First-principles data

compound & symmetry & case & functional & result & experiment \\
\hline
TiWAl & Fmm2 & uniaxial strain ε = -0.8% along [010] & PET-MAD-S 1.6 (machine-learned potential) & mean atomic volume 15.9 Å³/atom & - \\
In3I2Br & P-6m2 & - & DFT-LDA & directionally averaged hole effective mass (harmonic mean) 0.154 m_0; GH 4.98 GPa; modulus of elasticity (Hill average) 13.81 GPa; elastic tensor component C11 20.61 GPa; elastic tensor component C12 17.72 GPa & - \\
Co3Cu3Sn2 & R-3m & - & GGA-PBE & ρ 9.095 g/cm^3; mean nearest-neighbour distance 2.564 Å; a-axis length 4.243 Å; unit-cell parameter c 21.25 Å; ⟨dNN⟩ (Co site, 14-fold coordination) 2.774 Å & - \\
In2GaAlO6 & P-6m2 & (11-20) biaxial strain, ε = +1% & DFT-LDA & conduction-band effective mass 0.23 m_0 & - \\
W4SeTe7 & P3m1 & - & GLLB-SC & conduction-band effective mass 0.50 m_0 & - \\
Si3Sn & P-4m2 & - & GGA-PBEsol & mean atomic volume 23.2 Å³/atom & - \\
LiMgH2 & P4/mmm & - & vdW-DF & mean atomic volume 12.4 Å³/atom & - \\
ZrSiO4 & Pmn21 & - & MACE-MPA-0 (machine-learned potential) & mean atomic volume 10.5 Å³/atom & ZrSiO4 (I41/amd): volume = 10.94 Å³/atom (diffraction) \\
MgSnO2 & P4mm & - & vdW-DF-cx & ΔEf -1.86 eV/atom & - \\
Pb2ZrTiO6 & Pmm2 & +1.5% biaxial strain in the (010) plane & SevenNet-0 (machine-learned potential) & mean atomic volume 14.8 Å³/atom & - \\
SnGe5Si10 & P1 & - & PET-MAD-S 1.6 (machine-learned potential) & ΔEf 0.04 eV/atom & - \\
Zn2SSe & Amm2 & - & rev-vdW-DF2 & DOS near EF (about ±0.2 eV) 0.159 states/eV per atom; ⟨vF⟩ 3.317 10⁵ m/s & - \\